Simulation summary

compound & symmetry & method & volume per atom [Å3/atom] & observed \\
\hline
La3Cu2Al4 & C2/m & DFT (r2SCAN) & 23.1 & - \\
PuPtGe & Imm2 & DFT (r2SCAN) & 20.1 & - \\
Ca2Mg5Pt3 & Cmc2_1 & DFT (r2SCAN) & 21.0 & - \\
C26H39Cl2N2O4Sc & C2 & r2SCAN+rVV10 & 8.7 & - \\
Na3Ag5F8 & R-3m & DFT (r2SCAN) & 13.8 & - \\
Ta4FeCo & I422 & DFT (r2SCAN) & 15.6 & - \\
Ba2Pt6BSb & R-3m & DFT (r2SCAN) & 20.5 & - \\
Sr2Pd4AuSn3 & P-4m2 & DFT (r2SCAN) & 22.8 & - \\
LaCoAl & Pnma & DFT (r2SCAN) & 19.3 & - \\
Sr2CaNpO6 & P21/c & r2SCAN+U & 15.1 & - \\
Fe7Al & I4/mmm & DFT (r2SCAN) & 11.9 & - \\
Co2Ni & Pnma & DFT (r2SCAN) & 10.7 & - \\
K6HF5 & C2/m & DFT (r2SCAN) & 19.2 & - \\
CsNa2TiCl6 & P1 & r2SCAN+U+rVV10 & 26.9 & - \\
RbK3(SeO4)2 & P-3m1 & DFT (r2SCAN) & 18.7 & - \\
Rb2AgCdBr5 & Cmc21 & r2SCAN+rVV10 & 31.7 & - \\
Tb5NiPb3 & P6_3/mcm & DFT (r2SCAN) & 27.1 & - \\
BaRhIn & P2_13 & DFT (r2SCAN) & 30.0 & - \\
Ra2BiAt & R-3m & r2SCAN+rVV10 & 51.8 & - \\
YSc2ZrO & P4/mmm & DFT (r2SCAN) & 20.0 & - \\
Nb3Sb(PO4)6 & R3 & DFT (r2SCAN) & 14.5 & - \\
Ba7Nb4MoO20 & P3m1 & DFT (r2SCAN) & 15.5 & - \\
C10H11BrO2 & P2_1 & r2SCAN+rVV10 & 9.4 & volume 10.04 Å³/atom (100 K, diffraction) \\
CaTiO3 (calcium titanium oxide) & P4mm & DFT (r2SCAN) & 11.7 & CaTiO3 (Pnma): volume 11.17 Å³/atom (diffraction) \\
Ca6Sb3O2 & I4/mmm & r2SCAN+rVV10 & 24.9 & - \\
ZnMnTi(PO4)3 & Cc & r2SCAN+U & 12.0 & - \\
La2Cu3In & Fmmm & DFT (r2SCAN) & 23.2 & - \\
C17H17FO2 & P-1 & r2SCAN+rVV10 & 8.7 & - \\
Er6Zn23Ge & Fm-3m & DFT (r2SCAN) & 16.7 & - \\
ScMgPd2Al4 & Amm2 & DFT (r2SCAN) & 17.2 & - \\
RbAgTiBr6 & P312 & r2SCAN+rVV10 & 33.9 & - \\
LaPd2Al3 & Cmcm & DFT (r2SCAN) & 19.0 & LaPd2Al3 (P6/mmm): volume 18.51 Å³/atom (diffraction) \\